Simulation summary

RbF [P63/mmc]; MACE-MPA-0 (machine-learned potential); θ$_{D}$^el: 142.2 K; vs experiment: RbF (Fm-3m): Debye temperature 228 K
InGa$_{2}$Sb$_{3}$ [C222]; PBEsol; θ$_{D}$^el: 226.5 K
half-Heusler DyPtBi; PBE; θ$_{D}$^el: 177.8 K
ordered Cd$_{0.2}$Zn$_{0.8}$S [I-4m2]; LDA; θ$_{D}$^el: 329.4 K
Sc$_{2}$InGaO$_{6}$ [R3]; PBE; θ$_{D}$^el: 537.9 K
fcc cobalt metal; PW91; θ$_{D}$^el: 498.7 K; vs experiment: Debye temperature 410 K (cubic)
PdP2 [C2/c]; PBEsol; θ$_{D}$^el: 432.6 K
AgTl [P4/mmm]; r2SCAN (remark: doubtful: it relaxed to a cell whose proportions differ from the given one's by over 8%); θ$_{D}$^el: 46.56 K
CuAl [R-3m]; r2SCAN; θ$_{D}$^el: 417.4 K
ordered AlP$_{0.75}$Sb$_{0.25}$ [Amm2]; MACE-MPA-0 (machine-learned potential); θ$_{D}$^el: 420.9 K
manganese monoselenide [Cmc2$_{1}$]; r2SCAN; θ$_{D}$^el: 206.4 K; vs experiment: MnSe (cubic, Fm-3m): Debye temperature 360 K
rock-salt copper monochloride; PBEsol; θ$_{D}$^el: 188.6 K; vs experiment: CuCl (F-43m): Debye temperature 180.4 K (from elastic constants)
ordered Hf$_{0.5}$Zr$_{0.5}$O$_{2}$ [Cmmm]; PBEsol; θ$_{D}$^el: 528.6 K
In$_{3}$BP$_{2}$As$_{2}$ [Pmm2]; LDA; θ$_{D}$^el: 281.8 K
InGaAl2Sb4 [P-4m2]; r2SCAN; θ$_{D}$^el: 258.3 K
Zn3SeTe2 [P3m1]; PBEsol+D3; θ$_{D}$^el: 218.9 K